Computed values

* MgCd3Se4 (R3m): DFT (LDA) theoretical direct gap Eg,dir 0.595 eV
* KNaAu2Te2 (Amm2): GW (G0W0 from HSE06) theoretical direct gap Eg,dir 2.968 eV
* AgInP2Se5S (P1): RS-DDH theoretical direct gap Eg,dir 2.017 eV
* InGa2SbAs2 (Cm): DFT-HSE06 theoretical direct gap Eg,dir 0.620 eV
* NaTlCdSe2 (C2/m): HLE16 theoretical direct gap Eg,dir 2.151 eV
* Ta2O5 (Cmmm), +2.4% shear strain between [100] and [010]: DFT-PBEsol theoretical direct gap Eg,dir 2.788 eV [measured: unstrained Ta2O5 (Amm2): band gap = 4.0 eV (powder, diffuse reflectance)]
* LaIrH6 (R-3m), -1.2% biaxial strain in the (11-20) plane: DFT-HSE06 theoretical direct gap Eg,dir 3.958 eV
* CdSb2 (P4_32_12): HSE12+SOC theoretical direct gap Eg,dir 1.324 eV, hole effective mass mh* harmonically averaged over directions 0.331 m0
* Y3GaO6 (Cmc21): DFT (LDA) theoretical direct gap Eg,dir 3.802 eV [measured: band gap = 5.49 eV (powder, UV-visible absorption)]
* BaCaCO3F2 (P63/mmc): DFT-HSE06 theoretical direct gap Eg,dir 6.924 eV
* InAl3N4 (P3m1), +2.4% biaxial strain in the (0001) plane: HSEsol theoretical direct gap Eg,dir 2.658 eV
* GeCu2O4 (Fddd): HISS theoretical direct gap Eg,dir 5.016 eV, maximum local spin moment 0.793 μ_B [measured: GeCu2O4 (I41/amd): ordered moment = 0.89 μB (for Cu, 2 K, neutron powder diffraction)]